First-principles data

We ran r²SCAN+D3(BJ)-ATM on C₂N₂ in Pbca, No. 61 (at p = 2 GPa) and found that its volume is 13.9 Å³/atom.
When Na7LiO4 in P-43m is calculated with PBEsol+D3(BJ) (remark: doubtful), the hole mass (harmonic mean over directions) is 4.756 m_e.
We ran DFT (r2SCAN) on HfV₂O in Cmmm, No. 65 and found that its density of states within about 0.2 eV of the Fermi level is 0.694 states/eV per atom, its mean Fermi velocity is 2.870 10⁵ m/s, its spin polarisation near the Fermi level is 11.07 % and its largest spin moment on one atom is 0.510 μB.
We ran DFT-LDA on Hf4VS6Se4 in P3m1 (on the lattice of Hf4ZrS6Se4) and found that its magnetic moment is 0.07 μB/atom.
We ran Stillinger-Weber (force field) on ordered Cd₀.₂₅Hg₀.₅Zn₀.₂₅Te₀.₂₅S₀.₇₅ in Amm2, No. 38 and found that its shear modulus (Hill average) is 27.84 GPa, its Young's modulus (Hill average) is 73.05 GPa, its highest zone-centre vibration of the computed cell is 406.2 cm⁻¹, its energy of mixing from CdHg2ZnTe4 and CdHg2ZnS4 in the Amm2 structure is 10.08 meV/atom, its Poisson's ratio (Hill average) is 0.312 and its longitudinal speed of sound in a polycrystal is 3.969 km/s.
We ran DFT (PBEsol) on ZrRuIrSi₂ in I4̄m2, No. 119 and found that its volume is 15.3 Å³/atom.
When LaYCd2 in Fm-3m is calculated with DFT (PBEsol), the bulk modulus is 55 GPa.
When antiperovskite Ni₃InN is calculated with rMS-RPBEl, the density of states within about 0.2 eV of the Fermi level is 0.355 states/eV per atom.
We ran PET-OMAD-S (machine-learned potential) on BaCa3Se4 in Pm-3m and found that its volume is 28.4 Å³/atom.
We ran r²SCAN+D3(BJ)-ATM on ZnO in P4₂/mnm, No. 136 and found that its volume is 12.3 Å³/atom. Experimentally, ZnO (P63mc) has a volume of 11.90 Å³/atom (293 K, diffraction).
When Mg2Pb3S3Se2 in R-3m is calculated with DFT (PBEsol) (remark: doubtful), the static dielectric constant is 50.0.
We ran HSE06+D3(BJ) on Ga2Al2Te3S3 in Cm and found that its calculated band gap is 1.66 eV.
We ran vdW-DF3-opt2 on CdIn₅ in P4/mmm, No. 123 and found that its formation energy is 0.01 eV/atom.
When YNiB₂ in Amm2, No. 38 (uniaxially strained by +2.25% along [100], zero transverse strain) is calculated with SCAN+rVV10, the density of states within about 0.2 eV of the Fermi level is 0.547 states/eV per atom, the mean Fermi velocity is 2.900 10⁵ m/s, the energy relative to the unstrained cell is 4.191 meV/atom and the uniaxial stress, positive in tension is 4.167 GPa.
When AgGe in Cmcm, No. 63 is calculated with HISS+SOC, the calculated band gap is 0.00 eV.
We ran PET-OMat-S (machine-learned potential) on Nb₃Ge₂Sn in P3m1, No. 156 (remark: without LO-TO splitting) and found that its highest zone-center phonon is 254 cm-1.
When Zn2HgAsI3 in Pm is calculated with DFT-LDA (remark: doubtful: it includes the strain energy of another functional's geometry), the formation energy is -0.51 eV/atom.
When InGa₂Sb₃ in C222₁, No. 20 is calculated with DFT (r2SCAN), the formation energy is -0.23 eV/atom.
We ran DFT (PBEsol) on Cs₂ZnI₃Cl in Immm, No. 71 and found that its electron effective mass is 0.46 m_e.
We ran DFT (PBEsol) on Hf₂Ge in I4/mcm, No. 140 (+0.5% [110] uniaxial strain) and found that its calculated band gap is 0.00 eV. Measurements on unstrained Hf2Ge (I4/mcm) find a band gap of 0 eV (metallic, no gap).
When MgHg₂Te₃ in I4̄m2, No. 119 (in the unit cell of CdHg₂Te₃) is calculated with DFT (r2SCAN), the calculated band gap is 0.45 eV.
We ran PET-MAD-S 1.6 (machine-learned potential) on PtRh₂Cu in Cmmm, No. 65 and found that its volume is 13.7 Å³/atom.
We ran PET-OMat-S+D3(BJ) (machine-learned potential) on ordered RhBiSe₀.₂₅S₀.₇₅ in R3, No. 146 and found that its bulk modulus is 120 GPa.
When KAg₂PSe₄ in I4̄2m, No. 121 (in the unit cell of KAg₂PS₄) is calculated with CAM-B3LYP+SOC, the calculated smallest direct gap is 4.934 eV.
When Ca₂Co₃Au in R3̄m, No. 166 is calculated with hybrid DFT (HSE06), the lowest optical phonon at the zone centre (negative if imaginary) is 97.86 cm⁻¹.
When K₂ZnGeCl₆ in R3, No. 146 is calculated with PET-OMat-S (machine-learned potential), the shear modulus (Hill average) is 3.32 GPa, the Young's modulus (Hill average) is 8.74 GPa, the elastic constant C11 is 16.24 GPa, the elastic constant C12 is 7.90 GPa, the elastic constant C13 is 5.57 GPa and the elastic constant C33 is 7.75 GPa.
When Sn3GeS2Se6 in P3m1 is calculated with rVV10, the volume is 25.3 Å³/atom.
When cubic perovskite KTaO₃ (-2.4% [001] uniaxial strain) is calculated with DFT (r2SCAN), the mean electronic relative permittivity is 4.886, the long-wavelength refractive index (mean over directions) is 2.211 and the birefringence (extraordinary less ordinary index) is -0.014. Experiment gives unstrained KTaO3 (Pm-3m) an electronic permittivity of 4.592 and a refractive index of 2.2 (at 632.8 nm).
When ordered Sc₀.₆₂₅Ga₀.₃₇₅N in Pmmm, No. 47 is calculated with evGW@r²SCAN, the calculated smallest direct gap is 1.881 eV.
When Cs₂HfCl₆ in Fm3̄m, No. 225 is calculated with hybrid DFT (HSE06) (remark: without LO-TO splitting), the highest zone-center phonon is 325 cm-1.
We ran DFT (PBEsol) on V2AlZn2 in P1 and found that its volume is 13.8 Å³/atom.
When Ag₂ZnPbSe₄ in I4̄, No. 82 (in the unit cell of Ag₂ZnPbS₄) is calculated with hybrid DFT (HSE06), the calculated smallest direct gap is 0.430 eV.